Simulation summary

With rVV10, we obtain for C5H7N3O3 (P21/c) (at 2 GPa) a V/N of 8.3 Å^3/atom. Measurements on C5H7N3O3 (P21/c) at ambient pressure find a volume of 9.42 Å³/atom (90 K, diffraction).
Calculations on PdCuAuIn (Pmmm, No. 47) with vdW-DF2 yield an enthalpy of formation of -0.16 eV atom⁻¹.
With r2SCAN, we obtain for Mn3Sn2Se2 (R-3m) (spins alternating (0001) planes) a maximum local spin moment of 2.815 μ_B.
With MACE-MPA-0 (machine-learned potential), we obtain for YCo$_{2}$NiGa$_{4}$ (R$\bar{3}$m, No. 166) (ε = -1.5% along [0001], all other strain components zero) an E$_{strained}$ − E$_{unstrained}$ of 1.615 meV per atom and a uniaxial normal stress (compression negative) of -2.247 GPa.